Formula  Symmetry  Case  Functional  Remark  Result  observed
ScNi4As2(001) surface  P4_2/mnm, tetragonal  film thickness 9.3 Å  HSE06  -  N(E) within ~0.2 eV of EF 0.512 states/eV per atom  -
ZrAgAl  -  (001) film, about 11 Å thick (on the ordered crystal's own axes), with Cu for the outermost Ag  r2SCAN  -  N(E) within ~0.2 eV of EF 0.562 states/eV per atom  -
Co2Pd2Ni(11-20) surface  R3m, rhombohedral  film thickness 7.8 Å  PBEsol  -  N(E) within ~0.2 eV of EF 1.277 states/eV per atom; spin polarisation of the electronic states near the Fermi level -64.56 %; maximum local spin moment 1.999 μ_B  -
AcOH(110) surface  F-43m, cubic  film thickness 8.3 Å  PBEsol  -  electron affinity χ 0.9 eV  -
MnCr2O8  P-3, trigonal  freestanding sheet, number of layers: 2  HSE06  -  electron affinity χ 6.9 eV  -
SrBiAs(001) surface  Cmcm, orthorhombic  film thickness 4.3 Å  HSE12  -  theoretical VBM–CBM gap 0.0 eV  -
InAlCl6  C2, monoclinic  freestanding sheet, 1L  HSE06+D3  -  electron affinity χ 3.5 eV  -
ErTiGe  -  thin (001)-oriented layer, roughly 8 Å in thickness, outermost Er sites occupied by Gd  r2SCAN  -  net magnetic moment μ 2.7 μB per atom  -
RbH3O2  Cmc2_1, orthorhombic  Cs-for-Rb substitution, 1 out of 6  r2SCAN  -  substitution energy E_sub 0.1 eV  -
Sr2Pd4PAs3  P-4m2, tetragonal  -  HSE06  -  N(E) within ~0.4 eV of EF 0.406 states/eV per atom  -
Ti4Ni7Ge6  Im-3m, cubic  Mn-for-Ni substitution (6-fold site), 1 out of 14  SevenNet-0 (machine-learned potential)  -  substitution energy E_sub 0.3 eV  -
Ba10Bi4O3  I4/mmm  Pb substituting for Bi (9-fold site), 1 in 8  SevenNet-0 (machine-learned potential)  -  substitution energy E_sub 1.1 eV  -
Zr3ZnIn2  P4/mmm  (110) surface, 8.7 Å film  r2SCAN  -  E_surf 1.4 J/m²  -
Mg3HfTi2N6  C2/m, monoclinic  neutral interstitial N, 48-atom cell, chemical potentials of the pure elements  r2SCAN+rVV10  doubtful: it includes the strain energy of another functional's geometry  defect formation energy 3.6 eV  -
α-PbO2-type SnO2(110) surface  Pbcn, orthorhombic  film thickness 3.7 Å  HSE06  -  theoretical VBM–CBM gap 3.5 eV  SnO2 (Pbcn): band gap 3.74 eV (film, optical transmission)
Ac4O4Br3Cl  I4mm  -  r2SCAN  -  mean clamped-ion dielectric constant 3.984; polarization-averaged long-wavelength refractive index 1.996; extraordinary minus ordinary refractive index -0.038  -